First-principles data

Rh3Ni (I4/mmm)
functional: r²SCAN
remark: doubtful
mean atomic volume: 13.1 Å³/atom

Hg2Zn5Cd3S2Te8 (P1)
functional: PET-OMat-S+D3(BJ) (machine-learned potential)
mean atomic volume: 29.2 Å³/atom

NiO2 (R-3m)
functional: HSE06+D3
mean atomic volume: 10.1 Å³/atom

Mg4La2IrRh (Amm2)
functional: PET-OMAD-S (machine-learned potential)
mean atomic volume: 22.4 Å³/atom

PbSnTe2 (P4/mmm)
functional: SevenNet-0 (machine-learned potential)
mean atomic volume: 34.3 Å³/atom

AgCu6 (R-3)
functional: GGA-PBEsol
mean atomic volume: 12.1 Å³/atom

Cs4IrS3O (P1)
functional: GGA-PBEsol
remark: not the ground state
mean atomic volume: 31.1 Å³/atom

Sc4InAl (Amm2)
functional: MACE-MPA-0 (machine-learned potential)
mean atomic volume: 22.4 Å³/atom

AlGaSe2 (Cm)
functional: r2SCAN+D3(BJ)
mean atomic volume: 24.8 Å³/atom

CrRu5 (P1)
functional: r²SCAN
mean atomic volume: 13.2 Å³/atom

ZrTaNi4Si4 (Cmmm)
functional: LDA
mean atomic volume: 12.7 Å³/atom

La2Rh2Zn (C2/c)
functional: GGA-PBEsol
mean atomic volume: 21.2 Å³/atom

CaSnS2 (P4/mmm)
functional: vdW-DF2
mean atomic volume: 26.0 Å³/atom

Sr2Ta2O7 (Cmcm)
functional: r²SCAN
mean atomic volume: 14.1 Å³/atom
lab value: Sr2Ta2O7 (Cmc21): volume 13.84 Å³/atom (diffraction)

TaSnSe2 (P-6m2)
functional: GGA-PBEsol
mean atomic volume: 22.8 Å³/atom

AgPbTeF (P4/nmm)
functional: GGA-PBEsol
mean atomic volume: 21.7 Å³/atom

BaCaCdAs2 (Cmc2_1)
functional: r2SCAN+rVV10
mean atomic volume: 28.0 Å³/atom

TiNiAl2 (Cmcm)
functional: MACE-MPA-0 (machine-learned potential)
mean atomic volume: 14.5 Å³/atom

SrMo6S8 (R-3)
functional: r²SCAN
remark: doubtful: the cell's symmetry or starting geometry may have kept it from a lower structure
mean atomic volume: 19.3 Å³/atom
lab value: volume 18.84 Å³/atom (diffraction)

NbNi3 (Fmmm)
functional: r²SCAN
mean atomic volume: 12.1 Å³/atom
lab value: NbNi3 (Pmmn): volume 12.32 Å³/atom (diffraction)

ScTi5Co6 (Immm)
functional: r²SCAN
mean atomic volume: 13.7 Å³/atom

Ca8MgZn5 (Amm2)
functional: r²SCAN
mean atomic volume: 28.5 Å³/atom

VSnO4 (I4_1md)
functional: r²SCAN
mean atomic volume: 11.0 Å³/atom

Ni4Au2Cu3 (C2/m)
functional: GGA-PBEsol
mean atomic volume: 12.2 Å³/atom